DFT results

| Formula | Space group | System | Theory | Remark | Result | measured |
|---|---|---|---|---|---|---|
| GaAl3P2As2 | Pm | +2% biaxial strain in the (001) plane | HSE06 | - | calculated band-gap energy 2.10 eV | - |
| Ni2Cu3 | C2/m | +1.2% biaxial strain in the (001) plane | PBE | - | a 8.051 Å; lattice parameter b 3.634 Å; lattice parameter c 5.671 Å; ρ 8.828 g/cm3; nearest-neighbor distance averaged over all atoms 2.504 Å; minimum first-shell distance around Cu 2.502 Å | - |
| La2ScGaO6 | Fm-3m | - | MACE-MPA-0 (machine-learned potential) | - | average volume per atom 12.7 Å³/atom | - |
| ordered Sn0.875Si0.125 | Cm, No. 8 | +1.5% (001) biaxial strain, out-of-plane dimension fixed | PBEsol | - | mean density of states in a window of roughly ±0.2 eV centred on EF 0.083 states/eV per atom; strain energy per atom 4.685 meV/atom; mean in-plane stress (negative in compression) 1.486 GPa | - |
| boron nitride | P6_3/mmc, No. 194 | (0001)-plane biaxial strain: +3.6% | PBEsol | - | calculated band-gap energy 3.25 eV | unstrained BN (hexagonal, P63/mmc): band gap = 6.4 eV (approximate) |
| Pt3Cd3Ga2 | Pmm2, No. 25 | - | PBEsol | - | formation enthalpy -0.20 eV per atom | - |
| TiRu3CN3 | P3m1, No. 156 | - | PBE | - | average volume per atom 10.4 Å³/atom | - |
| NaMgF3 | Pm-3m | - | SevenNet-l3i5 (machine-learned potential) | - | formation enthalpy -3.24 eV per atom | NaMgF3 (Pnma): formation enthalpy = -1702 kJ/mol (powder, 298 K, precipitation calorimetry) |
| cubic calcium zirconate | - | - | GW (G0W0 from PBEsol) | - | calculated band-gap energy 5.11 eV | - |
| Cu2CdSnO4 | P-3m1, No. 164 | pressure: 2 GPa | LDA | - | calculated band-gap energy 0.00 eV | - |
| SrY2Si2 | P4mm, No. 99 | - | PET-OMat-S (machine-learned potential) | - | formation enthalpy -0.27 eV per atom | - |
| TaNbC2 | P4/mmm | - | r2SCAN | - | elastic constant C13 157.8 GPa; elastic constant C33 670.5 GPa; elastic constant C44 179.4 GPa; Voigt-Reuss-Hill Poisson ratio ν_VRH 0.236; polycrystalline longitudinal sound velocity 7.397 km/s; transverse sound velocity vt of the polycrystalline aggregate 4.348 km/s | - |
| Hf2CoNiSi2 | R3m | -0.5% uniaxial strain along [0001] | PBEsol | - | mean transverse normal strain 0.177 % | - |
| PbAl2HfO6 | I-42m, No. 121 | pressure: 5 GPa | PBEsol | - | a 5.167 Å; lattice parameter c 7.555 Å; ρ 8.818 g/cm3; nearest-neighbor distance averaged over all atoms 1.983 Å; minimum first-shell distance around O 1.889 Å; maximum distance from O to its first-shell neighbors 2.103 Å | - |
| ordered AlAs0.5Sb0.5 | P3m1, No. 156 | (0001)-plane biaxial strain: +2% | GW (G0W0 from PBEsol) | - | calculated direct band gap 0.809 eV | - |
| GaB7N4P4 | Pmm2, No. 25 | - | PET-MAD-S 1.6+D3(BJ) (machine-learned potential) | - | average volume per atom 12.7 Å³/atom | - |
| titanium aluminide | P-6m2, No. 187 | (11-20)-plane biaxial strain: -0.8% | EAM (force field) | - | strain energy per atom 0.817 meV/atom; mean in-plane stress (negative in compression) -0.935 GPa | - |
| Bi2AlFeO6 | R3, No. 146 | - | WC | not the ground state | calculated band-gap energy 0.88 eV | - |
| HfVN2 | P4/mmm, No. 123 | - | PBE | - | mean density of states in a window of roughly ±0.2 eV centred on EF 0.704 states/eV per atom; average vF 3.598 10⁵ m/s; spin polarization P close to the Fermi level 50.32 %; largest atomic spin magnetic moment 1.352 Bohr magnetons | - |
| HgZnSTe | Pmm2, No. 25 | (001)-plane biaxial strain: +1.6% | Stillinger-Weber (force field) | - | average volume per atom 26.7 Å³/atom | - |
| GaNbTe2Se2 | - | atomically thin sheet | PBE | - | mean density of states in a window of roughly ±0.2 eV centred on EF 0.481 states/eV per atom | - |
| SrMgH4 | P4/mmm, No. 123 | - | AM05 | - | formation enthalpy -0.29 eV per atom | - |
| GaAlN2 | R3m | - | LDA | - | calculated band-gap energy 0.74 eV | - |
| W3MoO12 | P4/mmm | +2.4% biaxial strain in the (110) plane, other dimensions held | SevenNet-0 (machine-learned potential) | - | strain energy per atom 24.73 meV/atom; mean in-plane stress (negative in compression) 10.92 GPa | - |